[DFT (PBEsol)] orthorhombic TaRu₆Al₅ [Cmmm]: elastic Debye temperature = 493.3 K
[DFT (PBEsol)] trigonal YAlSi₂ [P3̄m1] (remark: without LO-TO splitting): top optical phonon = 395 cm⁻¹
[r2SCAN meta-GGA] orthorhombic NaAg₃HfS₄ [Imm2] (remark: doubtful): hole mass (harmonic mean over directions) = 0.850 m_e
[PET-OMAD-S (machine-learned potential)] rhombohedral W₂CoAl₃ [R3̄m], under biaxial strain of -1.5% in the (0001) plane: energy relative to the unstrained cell = 7.748 meV/atom, mean in-plane stress, positive in tension = -6.297 GPa
[HSE06 hybrid DFT] tetragonal Mg₅CrNi₂O₈ [P4/mmm]: density of states within about 0.4 eV of the Fermi level = 0.059 states/eV per atom, spin polarisation near the Fermi level = -51.05 %, largest spin moment on one atom = 3.234 μB
[GLLB-SC] trigonal MgZn₅Se₂Te₄ [P3m1], under biaxial strain of -2.4% in the (0001) plane: hole mass (harmonic mean over directions) = 0.324 m_e
[DFT (PBEsol)] rhombohedral CsGeF₃ [R3c]: elastic Debye temperature = 128.5 K
[CHGNet 0.3.0 (machine-learned potential)] orthorhombic ytterbium diiodide [Pnma]: volume = 39.5 Å³ per atom
[HSE06 hybrid DFT] Mn5Ga2Ge [I-4m2] (remark: not the ground state): net moment = 0.00 μB per atom
[r2SCAN meta-GGA] monoclinic LiNaBi₂Se₄ [P2/m]: bulk modulus = 40 GPa
[r2SCAN meta-GGA] orthorhombic SrPtH₄ [Immm], [001], [100] shear strain component = +1.12%: hole mass (harmonic mean over directions) = 0.490 m_e, energy relative to the unstrained cell = 0.064 meV/atom, shear stress = 0.148 GPa
[MS0] CsRbBr2I4 [R-3m]: energy of formation = -0.98 eV per atom
[SevenNet-0 (machine-learned potential)] Ca2Au2Cu3 [C2/m], -1.2% uniaxial strain along [001]: volume = 19.3 Å³ per atom
[r²SCAN+D3(BJ)] monoclinic C₄H₁₀N₂S₄ [P2₁/c], [010], [001] shear strain component = +4.5%: energy relative to the unstrained cell = 1.301 meV/atom, shear stress = 0.749 GPa
[rev-vdW-DF2] trigonal Sb₃Ga₃N₅As [P3m1], at 2 GPa: density of states within about 0.4 eV of the Fermi level = 0.261 states/eV per atom
[r2SCAN meta-GGA] orthorhombic RuCoNi₂ [Imm2] (remark: doubtful: it includes the strain energy of another functional's geometry): energy of formation = 0.12 eV per atom
[HSE06@PBE] tetragonal ordered Hf₀.₇₅Zr₀.₂₅O₂ [P4̄m2], under biaxial strain of -1% in the (001) plane: calculated smallest direct gap = 6.509 eV
[r2SCAN meta-GGA] BaLaFeNbO6 [Cm]: energy of formation = -2.99 eV per atom
[DFT (PBEsol)] orthorhombic CuAgF₂ [Pmma]: lowest optical phonon at the zone centre (negative if imaginary) = -198.3 cm⁻¹
[r²SCAN+SOC] trigonal Ta₃WTi₂C₆ [P3̄m1]: energy of formation = -0.71 eV per atom
[r²SCAN+rVV10] orthorhombic Mo₄Co₂NiAg [Pmm2]: density of states within about 0.4 eV of the Fermi level = 0.833 states/eV per atom
[r2SCAN meta-GGA] BaSi2 [P4332], at 4.5 GPa: volume = 23.8 Å³ per atom [measured: BaSi2 (P-3m1) at ambient pressure: volume 25.20 Å³/atom (diffraction)]
[rMS-RPBEl] orthorhombic CsGaSe₂ [Immm], at 8 GPa: onset of strong absorption (10 per μm) = 3.232 eV, reflectance at 589 nm = 19.67 %, refractive index at 589 nm = 2.594, extinction coefficient at 589 nm = 0.000, refractive index at 193 nm = 2.324, extinction coefficient at 193 nm = 2.005
[r2SCAN meta-GGA] orthorhombic MoAu₅ [Cmmm], at the lattice parameters of MoRh₅: bulk modulus = 476 GPa
[HSE06 hybrid DFT] monoclinic Pb₂BiNbO₆ [C2/m]: volume = 15.0 Å³ per atom
[r2SCAN meta-GGA] cubic MnFe₃N₄ [P4̄3m]: reflectance at 589 nm = 63.57 %, refractive index at 193 nm = 1.328
[r2SCAN meta-GGA] HfRh5 [Cmmm], +0.5% biaxial strain in the (001) plane: volume = 14.7 Å³ per atom
[HSE06 hybrid DFT] Mn2GeCl6 [C2/m]: calculated band gap = 4.21 eV
[SevenNet-0 (machine-learned potential)] chalcopyrite lithium aluminum ditelluride: volume = 30.8 Å³ per atom
[DFT (PBEsol)] hexagonal Zn₄ScAlO₇ [P6₃/mmc]: hole mass (harmonic mean over directions) = 1.178 m_e
[DFT (PBEsol)] trigonal GaAl₆BN₈ [P3m1], at the lattice parameters of InAl₆BN₈: mean electron mass = 0.30 electron masses
[PET-OMAD-S (machine-learned potential)] ilmenite cadmium metatitanate [R3̄], at 2 GPa: volume = 11.6 Å³ per atom [measured: CdTiO3 (R-3) at ambient pressure: volume 11.85 Å³/atom (diffraction)]